Calculated properties

At the r2SCAN level, the (001) surface plane of rammelsbergite (As<sub>2</sub>Ni) (Pnnm) (thickness t = 3.6 Å) shows a calculated band-gap energy of 0.0 eV. When bulk As2Ni (β, rammelsbergite, marcasite type, Pnnm) is measured, the band gap is 0.05 eV (ceramic, thermal gap, approximate, from data at 400-500 K, resistivity vs temperature).

At the PBE0 level, the (100) surface of tetragonal ZrOS (P4/nmm) (10.7 Å film) shows a calculated band-gap energy of 3.1 eV.

At the PBE level, B<sub>5</sub>InN<sub>6</sub> (P31m) shows a calculated band-gap energy of 4.4 eV.

According to PBE0, anatase TiO2 (I41/amd) has a calculated band-gap energy of 4.3 eV. Experiment gives it a band gap of 3.18 eV (anatase).

According to optB88-vdW, a sheet of BiSbSeTe2 (R3m) (3 layers) has a calculated band-gap energy of 0.2 eV.

At the PBEsol level, the (11-20) surface plane of NNbTa (P3m1) (thickness t = 7.8 Å) shows a calculated band-gap energy of 0.0 eV.

At the LDA level, the (11-20) surface plane of nickeline (AsNi) (P6<sub>3</sub>/mmc) (thickness t = 7.3 Å) shows a calculated band-gap energy of 0.0 eV. When bulk AsNi (niccolite, P63/mmc) is measured, the band gap is 0 eV (metallic, no gap).

At the HSE06 level, the (11-20) surface plane of α-AlNaO<sub>2</sub> (thickness t = 8.6 Å) shows a calculated band-gap energy of 4.5 eV.

According to PBE, the (100) surface plane of As<sub>2</sub>GaIn (C2) (thickness t = 21.1 Å) has a calculated band-gap energy of 0.4 eV. Experiment gives bulk Ga0.5In0.5As (alloy, F-43m) a band gap of 0.75 eV.

At the LDA level, sphalerite-type CdTe shows a calculated band-gap energy of 0.7 eV. Experiment gives it a band gap of 1.44 eV (cubic, direct).

At the WC level, CNbV (P3m1) shows a calculated band-gap energy of 0.0 eV.

According to PBE, monoclinic ZrO2 (P21/c) has a calculated band-gap energy of 3.7 eV. Experiment gives it a band gap of 5.5 eV.

At the HSE06 level, a sheet of In4Te2SeS (Cm) (1 layer) shows a calculated band-gap energy of 1.7 eV.

At the HSE06 level, a 2D slab of S<sub>5</sub>Se<sub>3</sub>Sn<sub>4</sub> shows a calculated band-gap energy of 1.6 eV.

According to HSE06@PBE, SSeZn<sub>2</sub> (P-4m2) has a calculated band-gap energy of 2.7 eV.

At the HSE06@PBE level, KO<sub>3</sub>Pd<sub>2</sub> (R-3m) shows a calculated band-gap energy of 1.7 eV.